DFT results

Cd4SSeTe2 [Pm]; HSE06; calculated band gap 0.8 eV
Al2BiLaO6 [#121]; AM05; calculated band gap 2.5 eV
NbScN2Br2 [#187], on the lattice of ScNbN2I2; PBEsol; calculated band gap 0.0 eV
4H-GeC, started as P63mc; r²SCAN+rVV10; calculated band gap 2.4 eV
Sn2Li2C3 [#160]; PW91; calculated band gap 0.0 eV
CdSiAsCl [#156], on the lattice of CdSiPCl; LDA; calculated band gap 0.0 eV
Ba2YTaO6 [Fm-3m], +2% uniaxial strain along [110]; GW (G0W0 from PBE); calculated band gap 4.7 eV; vs expt.: unstrained Ba2YTaO6 (Fm-3m): band gap = 4.6 eV (powder, diffuse reflectance)
NbFeSb [F-43m]; GW (G0W0 from PBE); calculated band gap 0.2 eV; vs expt.: band gap = 0.51 eV (at an unstated temperature, from high-temperature transport measurements)
SnSSe [P-3m1]; HSE06@PBE; calculated band gap 1.4 eV; vs expt.: SnSSe (alloy, P-3m1): band gap = 1.59 eV (nanostructure, diffuse reflectance)
Ga2AlN2P [P3m1], +1.5% biaxial strain in the (0001) plane; optB88-vdW; calculated band gap 0.0 eV
Sn2S3Te [R-3m], +2% uniaxial strain along [11-20]; HSE03; calculated band gap 0.5 eV
Ga3InB2As6 [#156]; PBEsol; calculated band gap 0.0 eV
SrLaGaO4 [I4mm]; LDA; calculated band gap 3.2 eV
Ta2SnMnO8 [#12], spins alternating (001) planes; HSE06; calculated band gap 3.1 eV
Zr2HfSiO8 [#82]; PBE0@PBE (remark: doubtful: the step to a band edge, which was taken from another method's bands, may not hold here); calculated band gap 6.9 eV
ordered Ta0.5Nb0.5N [#189]; LDA; calculated band gap 0.0 eV
zinc-blende Si0.5Ge0.5 [#216]; HSE06; calculated band gap 1.3 eV; vs expt.: Si0.5Ge0.5 (alloy, amorphous): optical gap = 1.43 eV (film, hydrogenated a-Si,Ge:H, about 50 at.% Ge, magnetron sputtered, Tauc plot)
AgGaTe2 [I-42d]; LDA; calculated band gap 0.3 eV; vs expt.: band gap = 1.32 eV (chalcopyrite, direct)
ordered Al0.875Ga0.125As [#6]; LDA; calculated band gap 1.3 eV
BaSrHfZrO6 [F-43m]; HSE06@PBE; calculated band gap 5.3 eV
alpha-AlLiO2, +2.4% uniaxial strain along [1-100], other dimensions held; LDA; calculated band gap 5.7 eV
GaInPSb [#156]; HSE06; calculated band gap 0.0 eV
AlInCu2O4 [#166], +3% uniaxial strain along [0001]; LDA+U; calculated band gap 0.8 eV
Cd2Zn3S5 [R3m], -2% biaxial strain in the (11-20) plane; WC; calculated band gap 1.5 eV
wurtzite GaN [#186], +5.4% shear strain between [0001] and [11-20]; RPBE; calculated band gap 1.5 eV; vs expt.: unstrained GaN (P63mc): band gap = 3.4 eV (bulk)
H2TeO4 [#19], -1.5% biaxial strain in the (001) plane; r²SCAN+D3(BJ); calculated band gap 2.3 eV
rutile-type ZrO2; PBEsol; calculated band gap 3.5 eV; vs expt.: ZrO2 (phase not stated): band gap = 5.8 eV
galena (PbS) [#225], +3.6% uniaxial strain along [111]; PBEsol; calculated band gap 0.0 eV; vs expt.: unstrained PbS (Fm-3m): band gap = 0.42 eV (300 K)
AlBN2 [#26]; GW (G0W0 from PBE); calculated band gap 5.5 eV
ordered Hf0.25Zr0.75O2 [#115], +0.8% biaxial strain in the (110) plane; PBEsol; calculated band gap 4.1 eV
wurtzite-derived MgGeN2, +3% biaxial strain in the (001) plane; PBE0@PBE; calculated band gap 4.2 eV; vs expt.: MgGeN2 (Pna21): band gap = 4.28 eV (film, optical transmittance)
TiSi2C3 [#156]; LDA; calculated band gap 0.9 eV